First-principles data

Yb₄SrO₅ in R3̄m | HSE06 | calculated energy gap 0.5 eV
Mo₆NaSe₂S₆ in R3̄ | r2SCAN | atomic volume 19 Å^3/atom
RaRbBr₃ in Pnma | r2SCAN | crystal density 4.67 g/cm³ | energy relative to competing phases 25 meV/atom | crystal binding energy relative to isolated atoms 3.51 eV/atom
CoTlS₂ in R3̄m | PBE | calculated energy gap 0.0 eV
IrO₂F₂ in Cc | r2SCAN | crystal density 6.99 g/cm³ | energy relative to competing phases 74 meV/atom | crystal binding energy relative to isolated atoms 3.99 eV/atom
K₂SO₄ (potassium sulphate) in P6₃mc | PBE | atomic volume 18 Å^3/atom; vs expt.: K2SO4 (Pnma): volume = 15.50 Å³/atom (diffraction)
MgBaS₂ in Cmcm | r2SCAN+rVV10 | crystal density 3.60 g/cm³ | energy relative to competing phases 23 meV/atom | crystal binding energy relative to isolated atoms 4.60 eV/atom
SrHfO3 in Pnma | r2SCAN | ε(0) 30; vs expt.: static permittivity = 19 (approximate value)
WCoLaNaO₆ in P2₁ | r2SCAN+U | formation enthalpy -2.5 eV/atom
scheelite-type AgTcO4 in I41/a | DD-r2SCANH with spin-orbit coupling | DD-r²SCANH Eg(min. direct) − Eg(fundamental) 0.17 eV
Eu₃AsCl₃ in Pm3̄m | r2SCAN+rVV10 | bulk elastic modulus 38 GPa
Pt₂MgAgO₆ in Cmmm | r2SCAN | atomic volume 12 Å^3/atom
LaEuMg in I4mm | PBE | largest atom-resolved magnetic moment 6.94 μ_B | volume magnetization μ0M 0.00 T | abs((N_↑ − N_↓)/(N_↑ + N_↓)) at EF 0.0 % | min(E_non-FM) − EFM -11.9 meV per magnetic atom
TlMn₂SbTe in P4mm | r2SCAN | crystal density 5.71 g/cm³ | energy relative to competing phases 22 meV/atom | crystal binding energy relative to isolated atoms 2.99 eV/atom
SbTe5SI3 in P21/m | r2SCAN+D4 | formation enthalpy -0.1 eV/atom
MnBaO₂ in P2₁/c | r2SCAN+U | largest atom-resolved magnetic moment 3.92 μ_B | volume magnetization μ0M 0.00 T | min(E_non-FM) − EFM -69 meV per magnetic atom